Simulation summary

Mo₂CGe [P-6m2]; DFT-r2SCAN; E_f: 0.00 eV atom⁻¹
rock salt HfN, at 20 GPa; DFT (LDA); average DOS within approximately ±0.2 eV of the Fermi level: 0.273 states/eV per atom; mean carrier speed at the Fermi energy: 11.89 10⁵ m/s; intraband plasma frequency ωp (isotropic average): 9.910 eV; ⟨ρλ⟩ (orientational average): 6.156 10⁻¹⁶ Ω m²; vs experiment: HfN (Fm-3m): plasma energy = 7.3 eV (film, 295 K, Drude-Lorentz fit to published optical spectra)
rock salt CsF [Fm-3m], at 2 GPa; HSE06@PBE; calculated bandgap: 7.62 eV; vs experiment: CsF (Fm-3m) at ambient pressure: band gap = 9.8 eV (single crystal, direct)
hafnium molybdenum carbide HfMoC [P3m1]; DFT-r2SCAN; E_f: -0.51 eV atom⁻¹
rock-salt AgBr [Fm-3m]; GFN1-xTB (tight binding); aggregate compressional wave velocity VP: 3.341 km s⁻¹; transverse sound velocity vt of the polycrystalline aggregate: 1.322 km s⁻¹; θD from elastic constants: 152.2 K; vs experiment: longitudinal speed of sound = 3.06 km/s (low temperature, LA phonon velocity near zone centre), Debye temperature = 145 K (single crystal)
lead cadmium selenide PbCdSe₂ [R-3m]; DFT-PBEsol (remark: doubtful); static dielectric constant: 64.9
B1 BaSe, -1% uniaxial strain along [111]; DFT-PBEsol; E(ε) − E(0): 0.487 meV/atom; uniaxial normal stress (compression negative): -0.403 GPa
zinc blende BeS [F-43m], at 12 GPa; DFT-PBEsol; κl,avg (300 K): 321.7 W/m-K; κl,avg (300 K, no isotope scattering): 387.2 W/m-K
barium nitride Ba₂N [R-3m]; DFT-PBEsol (remark: without LO-TO splitting); top zone-centre optical mode: 320 1/cm
zirconium tantalum boride Zr₂TaB₆ [R-3m]; DFT-PBE; bulk modulus: 261 GPa
C [Fd-3m], at 4 GPa; DFT-PBEsol (remark: without LO-TO splitting); top zone-centre optical mode: 1317 1/cm; vs experiment: C (diamond, Fd-3m) at ambient pressure: highest zone-centre phonon = 1332 cm⁻¹ (single crystal, Raman)
cristobalite-type BAsO₄ [I-4], at 10 GPa; vdW-DF-cx; electron band mass: 0.74 m0